compound & space group & case & functional & remark & result & observed \\
\hline
A15 Ti$_{3}$Ir & Pm$\bar{3}$n, #223 & +2.25% uniaxial strain along [110] & DFT (PBEsol) & doubtful: the cells may differ in a second way, such as a distortion that only some of them made, so their differences needn't come from the stated change & density of states within about 0.2 eV of the Fermi level 1.244 states/eV per atom & - \\
VNi2Ga & P4/mmm & - & MACE-MPA-0 (machine-learned potential) & - & volume 12.2 Å³/atom & VNi2Ga (Fm-3m): volume 12.23 Å³/atom (diffraction) \\
stannic sulfide & Fd$\bar{3}$m, #227 & - & HLE16 & - & theoretical smallest direct gap 1.957 eV & SnS2 (P-3m1): smallest direct gap 2.88 eV (optical measurement) \\
Au$_{2}$InSb & P2$_{1}$/m, #11 & P21/m order with 60% unlike pairs & DFT (r2SCAN) & - & volume 22.0 Å³/atom & - \\